crystal, space group, system, functional, result, experiment
Ir, -, -, DFT-PBE, calculated density 22.07 g/cm³; average nearest-neighbor distance 2.735 Å; cell parameter a 3.867 Å; mean bond length between the Ir site and its 12 nearest neighbours 2.735 Å, "density = 22.5 g/cm³ (given as specific gravity), a = 3.82 Å (fcc)"
PtPdSi2, Pmn2_1, -3% [010] uniaxial strain, DFT-r2SCAN, longest Si–neighbour distance in the first coordination sphere 2.801 Å; mean lateral strain ε_lat 0.938 %, -
Ag4Cu5Sn2Sb, Cm, under biaxial strain of -4.5% in the (001) plane, DFT-r2SCAN, atomic volume 16 A^3/atom, -
PdNiAuZn, F-43m, -, DFT-PBE, atomic volume 14 A^3/atom, -
ordered Al0.5Ga0.5N, P4/mmm, in the ScGaN2 lattice, DFT-PBEsol, incompressibility 111 GPa, -
Zr2Si3C5, R3m, -, PET-MAD-S 1.6 (machine-learned potential), elastic constant C44 24.61 GPa; Poisson's ratio (Hill) 0.330, -
Li3As, P6_3/mmc, -, vdW-DF2, atomic volume 17 A^3/atom, volume = 16.27 Å³/atom (diffraction)
In2AuSb3, P-3m1, -, LDA (VWN), calculated band-gap energy 0.0 eV, -
CaV4O9, P4/n, -, PBE+U, cell parameter a 8.427 Å; c-axis lattice parameter 5.191 Å, "a = 8.333, c = 5.008 Å (diffraction)"
Hg2ZnS2Se, P3m1, -, DFT-PBE, atomic volume 26 A^3/atom, -
TiSe2, -, "two-dimensional crystal, both in-plane lattice constants changed by +2.4%", GFN1-xTB (tight binding), strain energy 5.271 meV per atom; mean in-plane 2D stress (positive = tensile) 0.877 N/m, -
ordered InP0.5Sb0.5, P-4m2, in the In2AsSb lattice, DFT (LDA), frequency of the lowest Γ-point optical mode (negative values denote imaginary frequencies) 38.50 cm-1, -